Calculated properties

At the WC level, NbO (Pm-3m) (5 GPa) shows a near-Fermi-level density of states (DOS, window half-width ≈ 0.2 eV) of 0.381 states/eV per atom.
According to HSE03, W2VSi2Ge (Cmmm) (at the lattice parameters of Ti2VSi2Ge) has a near-Fermi-level density of states (DOS, window half-width ≈ 0.2 eV) of 0.529 states/eV per atom.
At the GGA-PBEsol level, B2 RuAl (Pm-3m) (+0.5% biaxial strain parallel to (110)) shows a near-Fermi-level density of states (DOS, window half-width ≈ 0.2 eV) of 0.786 states/eV per atom, an average vF of 5.625 10⁵ m/s, an isotropically averaged Drude plasma energy of 7.809 eV, a ρ0λ averaged over transport directions of 5.578 10⁻¹⁶ Ω m², an E(ε) − E(0) of 0.882 meV/atom and a ⟨σ∥⟩ (tension positive) of 2.088 GPa.
At the MS-B86bl level, Fe3Ge (Pm-3n) shows a near-Fermi-level density of states (DOS, window half-width ≈ 0.2 eV) of 0.476 states/eV per atom, a degree of spin polarisation around EF of -26.23 % and a maximum local spin moment of 2.617 μ_B. Experimentally, Fe3Ge (Pm-3m) has an ordered moment of 2.2 μB (for Fe, by magnetisation measurements).
At the PBEsol+SOC level, MoIrCuAl3 (P2/m) shows a near-Fermi-level density of states (DOS, window half-width ≈ 0.2 eV) of 0.611 states/eV per atom.
At the r2SCAN meta-GGA level, TiPt3 (I4/mmm) (at the lattice parameters of TiAl3) shows a near-Fermi-level density of states (DOS, window half-width ≈ 0.2 eV) of 0.569 states/eV per atom, an average vF of 3.853 10⁵ m/s, an isotropically averaged Drude plasma energy of 4.405 eV, an in-plane Drude plasma frequency of 4.307 eV, an unscreened plasma frequency along c of 4.597 eV and a ρ0λ averaged over transport directions of 13.48 10⁻¹⁶ Ω m².
At the r2SCAN+SOC level, BaZnAl3 (I4mm) shows a near-Fermi-level density of states (DOS, window half-width ≈ 0.2 eV) of 0.327 states/eV per atom.
According to GGA-PBEsol, Cr3Si (Fm-3m) (uniaxially strained by +0.8% along [001]) has a near-Fermi-level density of states (DOS, window half-width ≈ 0.2 eV) of 0.847 states/eV per atom, an average vF of 2.936 10⁵ m/s, a degree of spin polarisation around EF of -2.47 %, a maximum local spin moment of 0.648 μ_B, an E(ε) − E(0) of 0.344 meV/atom and a σ_uniaxial (tensile > 0) of 1.192 GPa.
According to r2SCAN+rVV10, Nb2RhNiCu2Al2 (P-4m2) has a near-Fermi-level density of states (DOS, window half-width ≈ 0.2 eV) of 0.387 states/eV per atom.
At the HSE06 hybrid DFT level, BaPtS (P63/mmc) shows a near-Fermi-level density of states (DOS, window half-width ≈ 0.2 eV) of 0.040 states/eV per atom.
According to AM05, W2B (I4/mcm) (+1.5% biaxial strain parallel to (110)) has a near-Fermi-level density of states (DOS, window half-width ≈ 0.2 eV) of 0.576 states/eV per atom.
According to TASK, VCo3Al2 (P4/mmm) (uniaxially strained by +2.4% along [001]) has a near-Fermi-level density of states (DOS, window half-width ≈ 0.2 eV) of 0.529 states/eV per atom, a degree of spin polarisation around EF of 78.80 % and a maximum local spin moment of 1.006 μ_B.
At the WC level, AgIn5 (P-62m) shows a near-Fermi-level density of states (DOS, window half-width ≈ 0.2 eV) of 0.442 states/eV per atom.
According to GGA-PBEsol, VNbSiGe (Pmm2) (at the lattice parameters of TiNbSiGe) has a near-Fermi-level density of states (DOS, window half-width ≈ 0.2 eV) of 0.724 states/eV per atom, an average vF of 4.440 10⁵ m/s, an isotropically averaged Drude plasma energy of 5.345 eV and a ρ0λ averaged over transport directions of 8.857 10⁻¹⁶ Ω m².
At the MS-PBEl level, AlCoRuNi (Pmmm) shows a near-Fermi-level density of states (DOS, window half-width ≈ 0.2 eV) of 0.544 states/eV per atom, an average vF of 3.337 10⁵ m/s, a degree of spin polarisation around EF of -44.44 % and a maximum local spin moment of 2.084 μ_B.
At the DFT-LDA level, MoCr7 (I4/mmm) shows a near-Fermi-level density of states (DOS, window half-width ≈ 0.2 eV) of 0.756 states/eV per atom.
At the GGA-PBEsol level, W2N (P63/mmc) (+1.6% equibiaxial strain in (0001), other strain components zero) shows a near-Fermi-level density of states (DOS, window half-width ≈ 0.2 eV) of 0.671 states/eV per atom, an E(ε) − E(0) of 16.31 meV/atom and a ⟨σ∥⟩ (tension positive) of 13.07 GPa.
At the SCAN level, GeTe2 (P42/mnm) shows a near-Fermi-level density of states (DOS, window half-width ≈ 0.2 eV) of 0.833 states/eV per atom.
According to AM05, Pt2MgGa (P4/mmm) has a near-Fermi-level density of states (DOS, window half-width ≈ 0.2 eV) of 0.293 states/eV per atom.
At the r2SCAN meta-GGA level, V4ReMo3 (Fmmm) shows a near-Fermi-level density of states (DOS, window half-width ≈ 0.2 eV) of 0.644 states/eV per atom.
According to r2SCAN+SOC, ScZr3 (P4/mmm) has a near-Fermi-level density of states (DOS, window half-width ≈ 0.2 eV) of 1.439 states/eV per atom and an average vF of 2.519 10⁵ m/s.
At the AM05 level, VC2 (P6/mmm) (at the lattice parameters of VB2) shows a near-Fermi-level density of states (DOS, window half-width ≈ 0.2 eV) of 0.648 states/eV per atom, an average vF of 5.509 10⁵ m/s and a maximum local spin moment of 0.000 μ_B.
According to DFT-LDA, Ti4O (Pm-3m) (at the lattice parameters of Zr4O) has a near-Fermi-level density of states (DOS, window half-width ≈ 0.2 eV) of 1.094 states/eV per atom.
At the r2SCAN meta-GGA level, Ti3Sn (Pm-3m) (+1% strain along [111], no Poisson relaxation) shows a near-Fermi-level density of states (DOS, window half-width ≈ 0.2 eV) of 1.225 states/eV per atom, an E(ε) − E(0) of 1.377 meV/atom and a σ_uniaxial (tensile > 0) of 2.410 GPa.